1. In<sub>2</sub>GaSb<sub>3</sub> in Imm2: MACE-MPA-0 (machine-learned potential) volume 34 Å³/atom
2. LaYAl<sub>2</sub>O<sub>6</sub> in I-42m, uniaxial strain ε = -0.8% along [100]: PET-OMat-S (machine-learned potential) volume 11 Å³/atom
3. μ-phase Ta<sub>7</sub>Fe<sub>6</sub>: EAM (force field) volume 14 Å³/atom
4. Ca<sub>2</sub>SbTaO<sub>6</sub> in I4/m, at 4 GPa: GGA-PBE volume 14 Å³/atom
5. YScPb in I4/mmm, (001) in-plane biaxial strain of -2.25%: GGA-PBE volume 27 Å³/atom
6. AlPd3Zr2Cl2 in I-4m2, external pressure of 2 GPa: PBE+D3(BJ) volume 19 Å³/atom
7. Au2PdInSn4 in P2/m, +1.5% biaxial strain in the (001) plane: SevenNet-l3i5 (machine-learned potential) volume 25 Å³/atom
8. cubic BaZrO3 in Pm-3m, started as P4mm: GGA-PBEsol volume 15 Å³/atom; vs experiment: volume 14.73 Å³/atom (diffraction)
9. InNbP<sub>2</sub>I<sub>2</sub> in P2/m, at 3 GPa: PBE+D3(BJ) volume 24 Å³/atom
10. Y<sub>3</sub>CoGa<sub>10</sub> in Pmmm: GGA-PBE volume 19 Å³/atom
11. AgCu<sub>2</sub>AuSn<sub>2</sub> in I4mm, at 4.5 GPa: GGA-PBEsol volume 17 Å³/atom
12. Tl<sub>2</sub>CdGeTe<sub>4</sub> in I-42m: GGA-PBE volume 33 Å³/atom; vs experiment: volume 31.08 Å³/atom (175 K, diffraction)
13. hexagonal close-packed ruthenium, at 2 GPa: PET-MAD-S 1.6 (machine-learned potential) volume 13 Å³/atom; vs experiment: Ru (P63/mmc) at ambient pressure: volume 13.55 Å³/atom (diffraction)
14. WMo3S2Te6 in Imm2: rev-vdW-DF2 volume 24 Å³/atom
15. CrVO4-type PVO<sub>4</sub> in Cmcm, (001) in-plane biaxial strain of -0.75%: GGA-PBEsol volume 11 Å³/atom; vs experiment: unstrained PVO4 (Cmcm): volume 10.65 Å³/atom (diffraction)
16. alpha-germanium telluride in R3m, (0001) in-plane biaxial strain of -1.6%: MACE-MPA-0 (machine-learned potential) volume 28 Å³/atom; vs experiment: unstrained GeTe (Fm-3m): volume 26.81 Å³/atom (diffraction)
17. PbMg<sub>2</sub>N<sub>2</sub> in P-3m1: PET-OMat-S (machine-learned potential) volume 15 Å³/atom
18. ordered GaP<sub>0.8</sub>As<sub>0.2</sub> in R3m: GFN1-xTB (tight binding) volume 23 Å³/atom
19. ordered AlP<sub>0.8</sub>As<sub>0.2</sub> in Imm2: PET-MAD-S 1.6 (machine-learned potential) volume 21 Å³/atom
20. SnSiO4 in P2: GGA-PBEsol volume 14 Å³/atom
21. ordered Pb<sub>3</sub>P<sub>0.5</sub>As<sub>1.5</sub> in R-3m, (0001) in-plane biaxial strain of +0.5%: GGA-PBE volume 34 Å³/atom
22. GaBAsSb in R3m: optB86b-vdW volume 21 Å³/atom
23. Pt<sub>2</sub>Al<sub>3</sub> in P-3m1: PET-OMat-S (machine-learned potential) volume 16 Å³/atom
24. Ga<sub>2</sub>AsBi in P-4m2: RPBE volume 29 Å³/atom
25. WZ indium phosphide: GGA-PBEsol volume 25 Å³/atom; vs experiment: InP (F-43m): volume 25.03 Å³/atom (diffraction)
26. B2 AuY in Pm-3m: GGA-PBEsol volume 22 Å³/atom; vs experiment: volume 22.54 Å³/atom (diffraction)
27. Li<sub>2</sub>PbSi in P6<sub>3</sub>/mmc, at 0.5 GPa: PW91 volume 23 Å³/atom
28. In<sub>2</sub>AlAs<sub>3</sub> in Imm2: PET-OMat-S (machine-learned potential) volume 27 Å³/atom
29. Chevrel-phase Mo<sub>6</sub>SnS<sub>8</sub>: LDA volume 18 Å³/atom; vs experiment: volume 18.39 Å³/atom (diffraction)
30. Ni<sub>9</sub>Pt<sub>2</sub>Pd in P4/mmm: GGA-PBE volume 12 Å³/atom
31. Y3BiO4Se2 in Amm2, +1% biaxial strain in the (010) plane: GGA-PBEsol volume 18 Å³/atom
32. ScCuTe<sub>2</sub> in P3m1, uniaxial strain ε = -2% along [11-20]: GGA-PBE volume 26 Å³/atom